DFT results

orthorhombic Sr4Mg3 (space group Cmmm), Mg-site Ag, 1 of 12 replaced
functional: DFT-HSE06
ΔE_sub: 0.02 eV

trigonal Ca2Pt6Si3 (space group P31m), neutral Si on the Pt site (10-fold site), periodic cell with 33 atoms
functional: DFT-r2SCAN
maximum change in position of a host atom: 0.057 Å

monoclinic TeSeO4 (space group Cc)
functional: DD-RSH-CAM
calculated widest DOS gap near the Fermi level EF: 5.164 eV
calculated gap between the highest occupied and lowest unoccupied levels: 5.164 eV

MoSSe, Se-site P in a sheet, 1 of 12 replaced
functional: DFT-PBEsol
electron affinity: 5.43 eV

C15 NbCr2 (space group Fd-3m), Si substituting for Cr, 1 in 16
functional: DFT-HSE06
electronic DOS in a window of about ±0.4 eV centered on the Fermi energy: 0.595 states/eV per atom

tetragonal CaRhN (space group P4_2/mmc), Rh-site Al, 1 of 8 replaced
functional: PET-OMat-S (machine-learned potential)
ΔE_sub: -0.41 eV

tetragonal Ta3B2 (space group P4/mbm), B-site Ga, 12.5% Ga doping
functional: DFT-HSE06
remark: doubtful: the average over energy may be far from the value at the Fermi level itself, and can even change the other way
electronic DOS in a window of about ±0.4 eV centered on the Fermi energy: 0.231 states/eV per atom

cubic VGe (001) surface (space group P2_13), 7.2 Å thick layer
functional: WC
electronic DOS in a window of about ±0.2 eV centered on the Fermi energy: 0.767 states/eV per atom

monoclinic ZrF4 (space group P2_1/c)
functional: WC
calculated bandgap energy: 5.49 eV

cubic GeTe (space group Fm-3m)
functional: DFT (LDA)
atomic volume: 25.0 Å³/atom
measured: volume = 26.81 Å³/atom (diffraction)

tetragonal PtAuCuIn (space group I-4m2), Pt-site Fe, 1 of 8 replaced
functional: BEEF-vdW
remark: doubtful
M_tot per cell: 2.41 μB

orthorhombic NbRuP (space group Pnma)
functional: HSEsol
electronic DOS in a window of about ±0.4 eV centered on the Fermi energy: 0.235 states/eV per atom

orthorhombic Ag3In (001) surface (space group Pmmn), 15.3 Å thick layer
functional: DFT-r2SCAN
E_surf: 0.69 J/m²

trigonal NiBiTe (space group P3m1), Bi-site Sb, 1 of 9 replaced
functional: BLYP
remark: doubtful: it includes the strain energy of another functional's geometry
ΔE_sub: -0.08 eV

tetragonal HfAuAg (space group P4/nmm)
functional: PET-OMAD-S (machine-learned potential)
atomic volume: 18.2 Å³/atom

tetragonal Ti3WCo2 (101) surface (space group P4/mmm), 11.5 Å thick layer
functional: r2SCAN+rVV10
calculated bandgap energy: 0.00 eV

monoclinic In2Ga2P3As (010) surface (space group Cm), 4.0 Å thick layer
functional: DFT-HSE06
E_surf: 0.49 J/m²

In2BiTe (space group R-3m), neutral Bi-on-In antisite, 28-atom cell
functional: OFR2
remark: doubtful
electronic DOS in a window of about ±0.4 eV centered on the Fermi energy: 0.408 states/eV per atom

cubic Mg6NiO8 (space group Fm-3m), neutral interstitial Mg, 30-atom simulation cell, with respect to the elemental phases
functional: DFT-HSE06
remark: doubtful: it includes the strain energy of another functional's geometry
formation energy: -5.44 eV

monoclinic WMo8Pt3 (space group P2/m), neutral Mo vacancy (site 1 of 5), periodic cell with 24 atoms
functional: DFT-r2SCAN
electronic DOS in a window of about ±0.4 eV centered on the Fermi energy: 0.846 states/eV per atom

orthorhombic Pd8GaGe2 (space group Immm)
functional: MS1
electronic DOS in a window of about ±0.4 eV centered on the Fermi energy: 0.375 states/eV per atom

orthorhombic BiTaO4 (space group Pnc2), Bi-site Sn, 1 of 4 replaced
functional: TASK
calculated widest DOS gap near the Fermi level EF: 1.708 eV
calculated gap between the highest occupied and lowest unoccupied levels: 1.028 eV
measured: undoped BiTaO4 (phase not stated): band gap = 2.7 eV

orthorhombic V5Co (space group Cmmm), neutral C interstitial, Co-rich limit, 36-atom supercell
functional: DFT-r2SCAN
formation energy: -0.83 eV

orthorhombic BaPd3Ge (space group Imma), Ge-site Si, 1 of 6 replaced
functional: DFT-HSE06
ΔE_sub: -0.26 eV

hexagonal Mn6Co6WGe5 (space group P-62m), two solute atoms far from each other
functional: DFT-HSE06
remark: doubtful: it includes the strain energy of another functional's geometry
pair interaction energy E_int (negative values indicate attraction): -0.672 eV

orthorhombic Sc2Pd2Ge3 (space group Cmcm)
functional: r2SCAN+SOC
remark: doubtful: it includes the strain energy of another functional's geometry
E_f: -0.78 eV/atom

Ir, (0001)-oriented film, t ≈ 13 Å, outermost Ir atoms replaced with Pt
functional: DFT-PBEsol
vacuum work function: 5.66 eV

tetragonal TiAg3Zn12 (space group P4/mmm), Zn-site Al (site 2 of 5), 4.17% Al doping
functional: DFT-r2SCAN
electronic DOS in a window of about ±0.4 eV centered on the Fermi energy: 0.301 states/eV per atom

K4ZnCdPbSn (space group Cm)
functional: PET-OMAD-S (machine-learned potential)
E_f: -0.16 eV/atom

GaSb (space group R-3m), (10-11) surface, 11.1 Å film
functional: DFT (LDA)
remark: doubtful: it includes the strain energy of another functional's geometry
E_surf: 1.00 J/m²

AuSb (space group Pnma), Bi substituting for Sb, 1 in 16
functional: DFT-r2SCAN
electronic DOS in a window of about ±0.4 eV centered on the Fermi energy: 0.347 states/eV per atom

monoclinic AuCu2NiSn2 (100) surface (space group C2/m), 6.5 Å thick layer
functional: vdW-DF2
remark: doubtful
electronic DOS in a window of about ±0.2 eV centered on the Fermi energy: 0.602 states/eV per atom